crystal & symmetry & case & method & remark & result & experiment \\
\hline
NiF$_{3}$ (nickel trifluoride) & - & slab model of the (11-20) surface, about 10 Å thick & HSE03 & - & largest atomic spin magnetic moment 0.946 Bohr magnetons & - \\
InGaCuO4 & Cm & - & HSE12 & - & largest atomic spin magnetic moment 0.801 Bohr magnetons & - \\
Li$_{3}$RuO$_{4}$ & P2/c & - & LDA & - & largest atomic spin magnetic moment 1.602 Bohr magnetons & - \\
LiNi$_{2}$IO$_{6}$ & R3 & neutral I monovacancy, 40-atom cell & LDA+U & doubtful & largest atomic spin magnetic moment 1.763 Bohr magnetons & - \\
Mg$_{2}$SiO$_{4}$ (magnesium orthosilicate) & Cmc2$_{1}$ & Mo at the Si position, 1 in 6 & r2SCAN+D3(BJ)-ATM & doubtful: differences from other cells or methods may come from unequal k-meshes, smearings or other settings & largest atomic spin magnetic moment 1.146 Bohr magnetons & - \\
NiB$_{2}$SiO$_{6}$ & R-3 & - & GAM & - & largest atomic spin magnetic moment 1.596 Bohr magnetons & - \\
MnCdAl$_{4}$O$_{8}$ & F-43m & - & DD-r2SCANH & - & largest atomic spin magnetic moment 4.566 Bohr magnetons & - \\
Zr$_{2}$TiVS$_{8}$ & P-3m1 & - & rev-vdW-DF2 & - & largest atomic spin magnetic moment 1.102 Bohr magnetons & - \\
Ni$_{2}$SiO$_{4}$ (nickel orthosilicate) & Fd-3m & - & LDA & - & largest atomic spin magnetic moment 1.536 Bohr magnetons & Ni2SiO4 (Pnma): ordered moment = 2.03 μB (for Ni, 2 K, neutron powder diffraction) \\
Cd$_{2}$Hg$_{5}$Te$_{7}$ & I-4m2 & neutral Cd monovacancy, 28-atom cell & r2SCAN & - & largest atomic spin magnetic moment 0.066 Bohr magnetons & - \\
(001)-oriented Ca$_{2}$RhF$_{8}$ surface & C2/m & 8.5 Å film & vdW-DF2 & - & largest atomic spin magnetic moment 0.634 Bohr magnetons & - \\
(111)-oriented fluorite neptunium dioxide surface & - & 12.3 Å film & HSE06 & - & largest atomic spin magnetic moment 2.656 Bohr magnetons & - \\
Mn$_{3}$PtS$_{8}$ & R-3m & - & TASK & - & largest atomic spin magnetic moment 3.574 Bohr magnetons & - \\
CuN$_{3}$C$_{3}$H$_{4}$Cl & P-1 & neutral C interstitial, 24-atom cell & HSE06+D3(BJ) & doubtful: differences from other cells or methods may come from unequal k-meshes, smearings or other settings & largest atomic spin magnetic moment 0.809 Bohr magnetons & - \\
CsSnGaF$_{6}$ & P1 & neutral F interstitial, 27-atom cell & PBEsol & doubtful: differences from other cells or methods may come from unequal k-meshes, smearings or other settings & largest atomic spin magnetic moment 0.197 Bohr magnetons & - \\
Cs2UBr6 & Fm-3m & (111) surface, 19.1 Å film & MGGAC & - & largest atomic spin magnetic moment 2.057 Bohr magnetons & - \\
AuInCr$_{4}$S$_{8}$ & F-43m & - & r2SCAN-L & - & largest atomic spin magnetic moment 2.949 Bohr magnetons & - \\
CaMnOS & Cmc21 & (100) surface, 5.6 Å film & HSE06 & not the ground state & largest atomic spin magnetic moment 4.138 Bohr magnetons & - \\
(110)-oriented Mg$_{2}$Cr$_{2}$O$_{7}$ surface & C2/m & 4.9 Å film & LDA+U+SOC & - & largest atomic spin magnetic moment 1.010 Bohr magnetons; maximum absolute m$_{orb}$ over all atomic sites 0.032 Bohr magnetons & - \\
Cs$_{2}$RhF$_{4}$Cl$_{2}$ & I4/mmm & - & r2SCAN+D3(BJ)-ATM & - & largest atomic spin magnetic moment 0.666 Bohr magnetons & - \\
LiV$_{3}$O$_{8}$ (lithium trivanadate) & P2$_{1}$/m & Ge at the vanadium position (5-fold site), 1 in 12 & LDA & doubtful: differences from other cells or methods may come from unequal k-meshes, smearings or other settings & largest atomic spin magnetic moment 0.434 Bohr magnetons & - \\
MgSc$_{2}$MoO$_{6}$ & R3 & - & PBEsol & - & largest atomic spin magnetic moment 1.113 Bohr magnetons & - \\
Ta$_{2}$O$_{5}$ (tantalum pentoxide) & Cmmm & Na at the Ta position, 1 in 8 & r2SCAN+D3(BJ) & - & largest atomic spin magnetic moment 0.743 Bohr magnetons & - \\
Sr2FeO3 & Immm & (010) surface, 7.6 Å film & HISS & - & largest atomic spin magnetic moment 3.477 Bohr magnetons & - \\